Simulation summary

HSE03 predicts that Cs2ClI in P4/mmm has a calculated band gap of 5.03 eV.
GGA-PBEsol gives the (111) surface of plumbous fluoride in Fm-3m, no. 225 (3.4 Å thick layer) a calculated minimum vertical band gap of 4.313 eV. In the lab, bulk PbF2 (Fm-3m) shows a band gap of 5.84 eV (298 K, reflectance).
r²SCAN gives a neutral Va_Cu center (site 2 of 4) in Cu6AlSn in Pmm2, no. 25 (32 atoms per supercell, pure elements as reference) a formation energy E_f of 0.70 eV.
DFT-LDA predicts that GaAlPSb in R3m, no. 160 (remark: doubtful: it includes the strain energy of another functional's geometry) has an E_form of -0.26 eV per atom.
GLLB-SC predicts that CdZnCl4 in C2/m (remark: doubtful) has a mh* (harmonic average over directions) of 1.537 m₀.
GGA-PBE gives a neutral Va_C center (site 2 of 2) in 4H-carborundum in P6_3mc, no. 186 (32-atom supercell at -0.75% (0001) epitaxial strain) an average outward displacement of the defect's nearest neighbors of -0.004 Å and a maximum host-atom displacement of 0.070 Å.
r²SCAN gives Zn substituting for Cu in lautite (CuAsS) in Pnma (25% Zn) an a of 11.36 Å, a unit-cell edge length b of 4.012 Å, a lattice parameter c of 5.198 Å, a ⟨d⟩ from the doped site to its 4 NNs of 2.396 Å and a change in average atomic volume of 2.442 %.
PBE+D3(BJ) predicts that WVS4 in P-6m2, no. 187 has an electronic DOS in a window of about ±0.4 eV centered on the Fermi energy of 0.295 states/eV per atom, a spin polarization near the Fermi level of -19.39 % and a largest on-site spin moment of 0.694 Bohr magnetons.
DFT-LDA gives an ultrathin sheet of Janus SnSSe in P3m1, no. 156 (3-layer-thick film) (remark: doubtful) a valence band maximum below the vacuum level of 6.51 eV.
LDA+SOC gives the (110) surface of wolfram (11.2 Å thick layer) (remark: doubtful: it includes the strain energy of another functional's geometry) an E_surf of 3.68 J/m^2. Experiment gives W (Im-3m) a mean surface energy of 2.9 J/m².
GGA-PBEsol gives a (010)-oriented film of ordered Hf0.5Zr0.5Si (slab thickness of about 11 Å, indexed in the ordered cell, Zr atoms nearest the surface replaced with Ta) a calculated band gap of 0.00 eV.
GGA-PBEsol gives KMo2AgC2 in P-6m2 an electronic DOS in a window of about ±0.2 eV centered on the Fermi energy of 0.610 states/eV per atom, a G_VRH of 48.92 GPa, a Hill-averaged Young's modulus of 128.1 GPa, an elastic stiffness coefficient c11 of 184.1 GPa, an elastic stiffness coefficient c12 of 77.24 GPa and an elastic stiffness coefficient c13 of 67.97 GPa.
GGA-PBEsol gives the (001) surface of titanium(III) nitride (8.4 Å thick layer) an E_surf of 1.56 J/m^2.
vdW-DF-cx gives HfNbCN in P4/mmm, no. 123 an atomic volume of 11.3 Å³ per atom.
PET-OMat-S (machine-learned potential) gives the (110) surface of CoNi2Cu2 in I4/mmm, no. 139 (5.2 Å thick layer) an E_surf of 2.12 J/m^2.
RPBE gives the (110) surface of Heusler MnNi2Sb (4.2 Å thick layer) an E_surf of 1.08 J/m^2.
GGA-PBE predicts that the (010) surface of Si4C3Ge in Cm, no. 8 (6.4 Å thick layer) has a calculated band gap of 0.65 eV.
optB88-vdW predicts that an ultrathin sheet of antimony oxysulfide in C2/m, no. 12 (2-layer-thick film) has an electron affinity (EA) of 3.83 eV.
MACE-MPA-0+D3(BJ) (machine-learned potential) predicts that a neutral Mg_Zn center in MgZnSn2O6 in R3, no. 146 (40 atoms per supercell, pure elements as reference) has a formation energy E_f of -2.99 eV.
SevenNet-0+D3(BJ) (machine-learned potential) gives W2Mo2S7Se in P3m1, no. 156 a G_VRH of 27.59 GPa, a Hill-averaged Young's modulus of 71.89 GPa, an elastic stiffness coefficient c11 of 187.3 GPa, an elastic stiffness coefficient c12 of 96.38 GPa, an elastic stiffness coefficient c13 of 13.14 GPa and an elastic stiffness coefficient c33 of 57.76 GPa.
DFT-LDA predicts that the (100) surface of W4Mo in C2/m (6.4 Å film) (remark: doubtful: it includes the strain energy of another functional's geometry) has an E_surf of 4.28 J/m^2.
vdW-DF-cx gives Ba2SrCaTi4O12 in I4/mmm, no. 139 (remark: doubtful: it includes the strain energy of another functional's geometry) an E_form of -3.48 eV per atom.
GGA-PBEsol predicts that the (001) surface of ZrNi4As2 in P4_2/mnm, no. 136 (3.7 Å thick layer) has an E_surf of 1.74 J/m^2.
r²SCAN predicts that a neutral Va_Zn center (next to 1 S and 3 Se) in ordered ZnS0.5Se0.5 in R3m, no. 160 (28-atom supercell) has an average outward displacement of the defect's nearest neighbors of -0.128 Å and a maximum host-atom displacement of 0.164 Å.